## ordered Mo0.5W0.5S2 (No. 12), 2D sheet, 2 layers thick
HSE06 results
computed smallest valence-to-conduction band gap at the same k-point: 2.223 eV
observed: bulk Mo0.5W0.5S2 (alloy, 2H, P63/mmc): smallest direct gap 1.94 eV (80 K, reflectance spectroscopy)

## Ba3ZnP2S (P4/mmm), (110) surface, 6.6 Å film
PBE results
computed smallest valence-to-conduction band gap at the same k-point: 0.805 eV

## ordered Cd0.5Hg0.5S0.5Se0.5 (No. 160), (11-20) surface, 6.4 Å thick film
HSEsol results
computed smallest valence-to-conduction band gap at the same k-point: 1.958 eV

## HgZnTe2 (P3m1), (11-20) surface, 6.7 Å film
RPBE+D3(BJ) results
computed smallest valence-to-conduction band gap at the same k-point: 1.887 eV

## LiAlH4 (No. 215)
HSE06 results
computed smallest valence-to-conduction band gap at the same k-point: 6.572 eV

## TiO2, (100) surface slab, thickness ≈ 14 Å
PBEsol results
computed smallest valence-to-conduction band gap at the same k-point: 2.154 eV

## SnSeS (No. 1)
revPBE+D3(BJ) results
computed smallest valence-to-conduction band gap at the same k-point: 1.008 eV

## W2MoSi6 (No. 21)
HSE06+D3(BJ)-ATM results
computed smallest valence-to-conduction band gap at the same k-point: 1.003 eV

## 10H-PbI2, 2D sheet, 1 ML
PBE+D3 results
computed smallest valence-to-conduction band gap at the same k-point: 2.930 eV
observed: PbI2 (R-3m): band gap 2.8 eV (film, 2 layers, scanning tunnelling spectroscopy)

## ordered W0.5Mo0.5O3 (No. 38), 2D sheet, 1 ML
HSE06 results
computed smallest valence-to-conduction band gap at the same k-point: 1.836 eV

## MgPbO2 (P4/nmm), (100) surface, 8.0 Å film
HSE06@PBE results
computed smallest valence-to-conduction band gap at the same k-point: 2.812 eV

## Re3S4Cl (No. 2), 2D sheet, 2 layers thick
HSE06@PBE results
computed smallest valence-to-conduction band gap at the same k-point: 2.163 eV

## Mg2Zn4S3Te3 (No. 8)
r2SCAN results
computed smallest valence-to-conduction band gap at the same k-point: 1.236 eV

## Ca3In2As4 (No. 58), (0 0 1) surface, 8.7 Å thick film
HSE06@PBE results
computed smallest valence-to-conduction band gap at the same k-point: 0.920 eV

## CdIn2Se4 (No. 121), (1 0 1) surface, 10.6 Å thick film
HSE06@PBE results
computed smallest valence-to-conduction band gap at the same k-point: 1.782 eV
observed: bulk CdIn2Se4 (α, P-42m): smallest direct gap 1.73 eV (absorption edge)

## ordered In0.5Al0.5P0.5As0.5 (No. 156)
RPBE results
computed smallest valence-to-conduction band gap at the same k-point: 0.857 eV